formula, space group, method, mean atomic volume [Å³/atom], measured
CsTi4Ge4Te4, Cmmm, r2SCAN meta-GGA, 26.0, -
orthorhombic Ni₂FeMnB₄, "Pmm2, orthorhombic", r2SCAN meta-GGA, 8.0, -
HgMoAs2Se2, P3m1, r²SCAN+rVV10, 23.3, -
cubic Be₃ZnTe₄, "P4̄3m, cubic", r²SCAN+rVV10, 23.8, -
BiZn4Sb7O16, Pm, r²SCAN+rVV10, 15.2, -
trigonal Zr₃Hf₂N₄, "P3̄m1, trigonal", r2SCAN meta-GGA, 13.2, -
tetragonal Rh₃Mg₂Dy, "P4/mmm, tetragonal", r2SCAN meta-GGA, 16.4, -
hexagonal GaTi₂N, "P6₃/mmc, hexagonal", r2SCAN meta-GGA, 12.9, -
tetragonal Zn₂GeSiAs₄, "I4̄2m, tetragonal", r²SCAN+rVV10, 21.7, -
orthorhombic Co₅V₄MgLi₃Ge₅, "Imm2, orthorhombic", r²SCAN+rVV10, 12.4, -
trigonal Mo₈Hg₃Se₁₆, "P3̄m1, trigonal", r²SCAN+rVV10, 22.4, -
cubic W₂GdO₆N, "Pa3̄, cubic", r2SCAN meta-GGA, 22.2, -
orthorhombic SnHfO₄, "Pmc2₁, orthorhombic", PBE0, 13.8, -
K2PdO2, Immm, DFT (PBEsol), 15.9, -
Cu2CdO4, P42/mmc, r²SCAN+U, 12.5, -
GaAl4, I4/m, r2SCAN meta-GGA, 16.1, -
rhombohedral Pd₄Mg₄LiGeSb₃, "R3m, rhombohedral", r²SCAN+rVV10, 18.8, -
alpha-copper gallium oxide, -, r²SCAN+U+rVV10, 10.8, volume 11.32 Å³/atom (diffraction)
MgB2O4, P21, r2SCAN meta-GGA, 8.0, -
rhombohedral Sn₄Ag₃Cu₃Ge₆P₁₂, "R3m, rhombohedral", HSE06 hybrid DFT, 20.0, -
cubic NbTl₃Se₄, "I4̄3m, cubic", r²SCAN+rVV10, 30.3, -
hexagonal Al₄HfC₄, "P6₃mc, hexagonal", r2SCAN meta-GGA, 11.7, -
monoclinic ZrMgDy₁₄Se₆S₁₈, "C2, monoclinic", r2SCAN meta-GGA, 26.4, -
Ba4Re6O19, I23, r2SCAN meta-GGA, 14.3, -